Calculated properties

Nb2V2PdIn (Cmm2), -2.4% uniaxial strain along [010] | DFT-r2SCAN | lattice parameter a: 3.391 angstrom | cell parameter along the b axis: 13.39 angstrom | lattice parameter c: 8.561 angstrom | ρ: 8.695 g cm⁻³ | mean nearest-neighbour distance: 2.667 angstrom | d_min(Pd–first shell): 2.687 angstrom
TaCo2 (#227), uniaxially strained by -3% along [111] | DFT-PBEsol | lattice parameter a: 6.614 angstrom | ρ: 13.73 g cm⁻³ | mean nearest-neighbour distance: 2.434 angstrom | d_min(Co–first shell): 2.309 angstrom | largest Co–ligand distance in the first coordination shell: 2.368 angstrom | avg. transverse strain εT: 0.826 % [observed: unstrained TaCo2 (α, MgZn2 type, P63/mmc): density = 12.73 g/cm³ (X-ray density, X-ray diffraction); unstrained TaCo2 (MgCu2 type (C15), Fd-3m): a = 6.759 Å (X-ray diffraction)]
CdO (#225) | DFT-r2SCAN | lattice parameter a: 4.706 angstrom | ρ: 8.184 g cm⁻³ | mean nearest-neighbour distance: 2.353 angstrom | d_min(Cd–first shell): 2.353 angstrom | largest Cd–ligand distance in the first coordination shell: 2.353 angstrom [observed: a = 4.69 Å (sodium chloride structure, 298 K), density = 8.15 g/cm³ (rock-salt)]
CsNpCuS3 (#63), uniaxially strained by +3% along [010] | DFT-PBEsol | lattice parameter a: 3.903 angstrom | cell parameter along the b axis: 15.56 angstrom | lattice parameter c: 10.04 angstrom | ρ: 5.770 g cm⁻³ | mean nearest-neighbour distance: 2.555 angstrom | d_min(S–first shell): 2.274 angstrom [observed: CsNpCuS3 (Cmcm): a = 3.964, b = 15.162, c = 10.203 Å (single crystal, 100 K, single-crystal X-ray diffraction, on the paper's own axes)]